First-principles data

| Crystal | Space group | System | Functional | Remark | Highest-frequency Γ mode without LO–TO splitting [cm⁻¹] | lab value |
|---|---|---|---|---|---|---|
| SiGe | P63mc | -0.5% biaxial strain in the (10-10) plane | GFN1-xTB (tight binding) | without LO-TO splitting | 337 | Si0.5Ge0.5 (diamond-type random alloy, Fd-3m): highest zone-centre phonon = 490 cm⁻¹ (film, 300 K, Raman scattering) |
| Ti₂VHfN₄ | Pmmm | - | PET-MAD-S 1.6 (machine-learned potential) | without LO-TO splitting | 587 | - |
| AlIn₃P₂As₂ | P3m1 | -4.5% uniaxial strain along [1-100] | CHGNet 0.3.0 (machine-learned potential) | without LO-TO splitting | 269 | - |
| Zn₄Cd₂MgO₇ | Cm | +1% biaxial strain in the (001) plane | PBEsol | without LO-TO splitting | 532 | - |
| HgCd₅SSe₅ | R3 | - | Stillinger-Weber (force field) | without LO-TO splitting | 343 | - |
| Al₂Zn₂Sr | I4/mmm | - | WC | without LO-TO splitting | 265 | - |
| PtNb₂Ta₂ | Cm | +3.6% uniaxial strain along [010] | PBEsol | without LO-TO splitting | 239 | - |
| ZnPb₅S₆ | P3̄m1 | - | PBEsol | without LO-TO splitting | 243 | - |
| In2GaAuO6 | P-1 | - | MACE-MPA-0 (machine-learned potential) | without LO-TO splitting | 610 | - |
| Cu2CdSiSSe3 | Cm | - | r2SCAN | without LO-TO splitting | 461 | - |
| Sn₆STe₅ | P3̄m1 | at 2 GPa | PBEsol | without LO-TO splitting | 192 | - |
| VCo3S4 | P-43m | - | PBEsol | without LO-TO splitting | 474 | - |
| Cu2NiSiO4 | P2/m | +0.8% uniaxial strain along [001] | PBE0 | without LO-TO splitting | 797 | - |
| MgCd₃S₂Te₂ | R3m | - | r2SCAN | without LO-TO splitting | 363 | - |
| ZrMg₆Te₈ | Fm3̄m | - | r2SCAN | without LO-TO splitting | 276 | - |
| CuGeP₂ | I4̄2d | +2% biaxial strain in the (001) plane | r2SCAN | without LO-TO splitting | 357 | - |
| W2ZnO4 | Fd-3m | -2.25% biaxial strain in the (111) plane | PBEsol | without LO-TO splitting | 754 | - |
| CaZrIr2 | P4/mmm | - | HSE06 | without LO-TO splitting | 266 | - |
| CdCaGe | P4/nmm | on the lattice of CaMgGe | r2SCAN | without LO-TO splitting | 190 | - |
| AlSc₃Si₂ | Immm | - | HSE06 | without LO-TO splitting | 378 | - |
| HfBa₆O₈ | Fm3̄m | - | HSE06 | without LO-TO splitting | 561 | - |
| PtPdPb4 | P4/mmm | - | PBEsol | without LO-TO splitting | 122 | - |
| Y₂CN₂O₂ | P3̄m1 | - | r2SCAN | without LO-TO splitting | 2136 | - |
| Heusler AlCu₂Ti | - | -1.6% biaxial strain in the (001) plane | HSE06 | without LO-TO splitting | 303 | - |